formula	symmetry	case	theory	remark	result	experiment
In2GaAsSb2	P-4m2	at 8 GPa	HISS	-	calculated smallest direct gap 1.086 eV	-
Ba₂PbSnO₆	No. 12	-	DD-PBE0	-	calculated smallest direct gap 1.487 eV	-
KBiS₂	No. 160	-	HSE06	-	calculated smallest direct gap 2.448 eV	KBiS2 (alloy, Fm-3m): band gap = 1.23 eV (diffuse reflectance)
MgZnMo₂N₄	No. 164	-	HSE06	-	calculated smallest direct gap 2.605 eV	-
spinel Si₃N₄	-	-	HSE06	-	calculated smallest direct gap 4.803 eV	band gap = 4.8 eV (cubic spinel, powder, soft X-ray absorption and emission spectroscopy)
CaPbHf2O6	Imm2	+3% biaxial strain in the (100) plane	HSE06	-	calculated smallest direct gap 4.478 eV	-
Sc3AlO6	P-3m1	-	GW (G₀W₀@HSE06)	-	calculated smallest direct gap 5.760 eV	-
CsAg₂YCl₆	No. 148	-	TM	-	calculated smallest direct gap 3.387 eV	-
MgSbSe₂I	No. 12	+1.6% uniaxial strain along [100]	HISS	-	calculated smallest direct gap 2.223 eV	-
NaSrBi	No. 216	-	TM	-	calculated smallest direct gap 1.086 eV	-
CS₂	No. 205	-	HSE06+D3	-	calculated smallest direct gap 4.496 eV	-
YCd₂SbO₆	No. 146	+2.25% shear strain between [0001] and [11-20]	ωB97X	-	calculated smallest direct gap 8.465 eV	-
NaO	C2/m	-	GW (G₀W₀@r2SCAN)	-	calculated smallest direct gap 5.474 eV	-
MgTe	No. 136	at 0.5 GPa	GW (G₀W₀@r2SCAN)	-	calculated smallest direct gap 4.109 eV	MgTe (zincblende, F-43m) at ambient pressure: band gap = 3.4 eV (direct, low temperature)
tetragonal SrC₂	-	-1.2% biaxial strain in the (110) plane	HSE06	-	calculated smallest direct gap 3.776 eV; energy relative to the unstrained cell 2.780 meV/atom; mean in-plane stress, positive in tension -1.940 GPa	-
RbLi₂SbBr₆	No. 148	+1.6% biaxial strain in the (0001) plane	vdW-DF-cx	-	calculated smallest direct gap 3.015 eV	-
GaAl₃As₃Sb	No. 8	-1.5% biaxial strain in the (100) plane	WC	-	calculated smallest direct gap 0.954 eV	-
Zn3MoN4	Pmn21	-3% biaxial strain in the (001) plane, other dimensions held	PBEsol	-	calculated smallest direct gap 2.401 eV	-
AlP	P42/mnm	-	GW (G₀W₀@r2SCAN)	-	calculated smallest direct gap 2.896 eV	AlP (F-43m): smallest direct gap = 3.6 eV (298 K, at zone centre)
Sr₄Sb₂O	No. 107	-2% uniaxial strain along [001]	MN12-SX	-	calculated smallest direct gap 1.732 eV	-
BaGaAlTe₄	No. 125	-	r2SCAN+D3(BJ)-ATM	-	calculated smallest direct gap 1.362 eV	-
Mg₃HgO₄	No. 12	-	DD-r2SCANH	-	calculated smallest direct gap 3.629 eV	-
half-Heusler YPtSb	-	-	r2SCAN0	-	calculated smallest direct gap 1.564 eV	band gap = 0.16 eV (high-temperature resistivity)
In₅GaSe₃S₃	No. 156	+2.25% biaxial strain in the (0001) plane, other dimensions held	B1WC	-	calculated smallest direct gap 1.039 eV	-
AsSO3F	P21/m	-	GW (G₀W₀@HSE06)	-	calculated smallest direct gap 7.146 eV	-
Li₃Cl₂At	No. 44	-	HSE06	-	calculated smallest direct gap 4.263 eV	-
YScIn₂N₄	No. 10	-	HSE06	-	calculated smallest direct gap 3.175 eV	-
Li2AlBS4	I-4	-	optB86b-vdW	-	calculated smallest direct gap 3.040 eV	-
BeCdZn₂Se₄	No. 25	-	DD-PBE0	-	calculated smallest direct gap 2.444 eV	-
LiYAuTl	F-43m	-	HSEsol	doubtful: the gap is so narrow that the bands may be crossed or inverted	calculated smallest direct gap 1.272 eV	-
Li₂TlPO₄	No. 121	-1.5% uniaxial strain along [100], other dimensions held	DSH	-	calculated smallest direct gap 5.710 eV	-
TaIrGe	No. 216	-	GW (G₀W₀@PBEsol)	-	calculated smallest direct gap 2.216 eV	-